| compound | space group | system | functional | remark | result | measured |
|---|---|---|---|---|---|---|
| GaRh2Mo | I4/mmm | - | r2SCAN | - | theoretical band gap 0.00 eV | - |
| ReGaSi | P4/nmm | - | PET-OMAD-S (machine-learned potential) | - | atomic volume 13.5 Å³ per atom | - |
| Zr4SiGe | P4/mbm | 2/2 superlattice | PBEsol | - | atomic volume 19.1 Å³ per atom | - |
| PtMn2Ni2 | P4/m | 1 + 1 superlattice | PBEsol | - | formation energy -0.11 eV atom⁻¹ | - |
| Cu6CrHf | P4/mmm | 1/1 superlattice | PBEsol | - | electron spin polarization in an energy window around E_F -4.02 % | - |
| L12 SnNi3 | Pm-3m | - | r2SCAN+rVV10 | - | atomic volume 12.5 Å³ per atom | volume = 13.03 Å³/atom (diffraction) |
| GaInAl2Mn4 | P4/mmm | 1/1 superlattice | HSE06 | doubtful: it includes the strain energy of another functional's geometry | formation energy 0.11 eV atom⁻¹ | - |
| Pt2Fe4NbTa | P4/mmm | 1/1 superlattice | MGGAC | - | DOS within ~0.4 eV of E_F 0.558 states/eV per atom; electron spin polarization in an energy window around E_F -62.51 %; largest atomic spin magnetic moment 2.106 μB | - |
| YPtPdIn | P63mc | - | MACE-MPA-0 (machine-learned potential) | - | K_0 103 GPa | - |
| RhCsS2 | R-3m | - | r2SCAN | - | theoretical band gap 1.26 eV | - |
| VNbC2 | Pmmn | 4/4 superlattice | SevenNet-l3i5 (machine-learned potential) | - | atomic volume 10.2 Å³ per atom | - |
| Cs3RbSn4Bi4 | Cm | - | PBEsol | - | atomic volume 41.7 Å³ per atom | - |
| Al2Pd2LaAg | P-3m1 | - | HSE06 | - | formation energy -0.79 eV atom⁻¹ | - |
| HfZrTeSe | Pm | 1 + 1 superlattice | r2SCAN | - | theoretical band gap 0.00 eV | - |
| Co2Al2Ga | P-3m1 | - | SevenNet-l3i5 (machine-learned potential) | - | K_0 153 GPa | - |
| PbFCl-type lanthanum fluoride selenide | - | - | PBEsol | - | atomic volume 19.9 Å³ per atom | - |
| PtNiCo2Hf4 | P-1 | 2/2 superlattice | r2SCAN | - | formation energy -0.58 eV atom⁻¹ | - |
| IrRuTi2 | Fm-3m | - | optB88-vdW | - | DOS within ~0.4 eV of E_F 1.229 states/eV per atom | - |
| Ti2Si | I4/mcm | - | PBEsol+SOC | - | atomic volume 15.1 Å³ per atom | - |
| MoNbB4 | P6/mmm | 1/1 superlattice | mTASK | - | DOS within ~0.4 eV of E_F 0.343 states/eV per atom | - |
| NbAgIrCu | Pmmm | - | r2SCAN | - | density ρ 12.32 g/cc; mean nearest-neighbor separation 2.616 angstrom; a-axis lattice constant 3.513 angstrom; unit-cell parameter b 3.877 angstrom; c lattice constant 4.517 angstrom; average nearest-neighbor distance around Ag (CN = 12) 2.818 angstrom | - |
| GaAlCu2Co2Ru2 | P4mm | 1/1 superlattice | LDA | doubtful: it includes the strain energy of another functional's geometry | formation energy -0.01 eV atom⁻¹ | - |
| CuIrTi2Zr2 | Pmm2 | 2/2 superlattice | TM | - | DOS within ~0.4 eV of E_F 0.831 states/eV per atom | - |
| NiPt2Pd2Fe3 | P4/nmm | 2/2 superlattice | r2SCAN | - | magnetization M 1.50 Bohr magnetons per atom | - |